Computed values

With DFT (r2SCAN), we obtain for orthorhombic Mn2FeSn3 (Cmmm, orthorhombic) a mean atomic volume of 19.3 A^3/atom.

With r2SCAN+rVV10, we obtain for tetragonal TiSn2O4 (P42/mbc, tetragonal) a mean atomic volume of 15.2 A^3/atom.

With r2SCAN+U, we obtain for orthorhombic Al2VO5 (Cmcm, orthorhombic) a mean atomic volume of 10.0 A^3/atom.

With DFT (r2SCAN), we obtain for hexagonal KGdZn2Ge2 (P63/mmc, hexagonal) a mean atomic volume of 24.1 A^3/atom.

With r2SCAN+rVV10, we obtain for rhombohedral PtSnSi (R-3m, rhombohedral) a mean atomic volume of 19.6 A^3/atom.

With r2SCAN+U, we obtain for triclinic Ca4Fe9O17 (P1, triclinic) a mean atomic volume of 11.9 A^3/atom.

With DFT (r2SCAN), we obtain for hexagonal BN (P63/mmc, hexagonal) a mean atomic volume of 9.3 A^3/atom. Experimentally, BN (P63/mmc) has a volume of 9.04 Å³/atom (diffraction).

With hybrid DFT (HSE06), we obtain for Sr2LuOsO6 (P21/c) a mean atomic volume of 13.4 A^3/atom.

Calculations on SiTeS (P21/c) with r2SCAN+rVV10 yield a mean atomic volume of 29.1 A^3/atom.

Calculations on monoclinic BaTeO3 (P21/m, monoclinic) with r2SCAN+rVV10 yield a mean atomic volume of 18.3 A^3/atom. Experiment gives BaTeO3 (P21/m) a volume of 18.76 Å³/atom (diffraction).

Calculations on tetragonal Fe13Ir3 (P4/mmm, tetragonal) with DFT (r2SCAN) yield a mean atomic volume of 12.5 A^3/atom.

Calculations on monoclinic HfNb2C2 (C2/c, monoclinic) with DFT (r2SCAN) yield a mean atomic volume of 13.7 A^3/atom.

Calculations on Ag3PSe4 (Pmn21) with r2SCAN+rVV10 yield a mean atomic volume of 23.8 A^3/atom.

Calculations on rhombohedral Ni2InSbO6 (R3, rhombohedral) with DFT (r2SCAN) yield a mean atomic volume of 11.0 A^3/atom.

Calculations on Ti4TaN4 (I4/m) with DFT (r2SCAN) yield a mean atomic volume of 10.6 A^3/atom.

With DFT (r2SCAN), we obtain for orthorhombic Ca5V3O12 (Pnma, orthorhombic) a mean atomic volume of 14.0 A^3/atom.

Calculations on monoclinic Sr2CoSi2O7 (C2/c, monoclinic) with r2SCAN+U yield a mean atomic volume of 13.7 A^3/atom.

With DFT (r2SCAN), we obtain for alpha-Zr2N2S a mean atomic volume of 14.6 A^3/atom. Measurements on it find a volume of 14.43 Å³/atom (diffraction).

With r2SCAN+rVV10, we obtain for monoclinic NaBaBS3 (C2/m, monoclinic) a mean atomic volume of 22.6 A^3/atom.

Calculations on hexagonal AcN (P63mc, hexagonal) with r2SCAN+rVV10 yield a mean atomic volume of 24.6 A^3/atom.

Calculations on orthorhombic LiH2AsO4 (Pna21, orthorhombic) with DFT (r2SCAN) yield a mean atomic volume of 11.3 A^3/atom. In experiments on it, the volume is 11.31 Å³/atom (diffraction).

With DFT (r2SCAN), we obtain for SnVO4 (Cmmm) a mean atomic volume of 10.9 A^3/atom.

Calculations on Th2C2Sb (C2/c) with DFT (r2SCAN) yield a mean atomic volume of 22.3 A^3/atom.

With DFT (r2SCAN), we obtain for hexagonal TiS (P-6m2, hexagonal) a mean atomic volume of 14.8 A^3/atom. Experimentally, TiS (R-3m) has a volume of 14.86 Å³/atom (diffraction).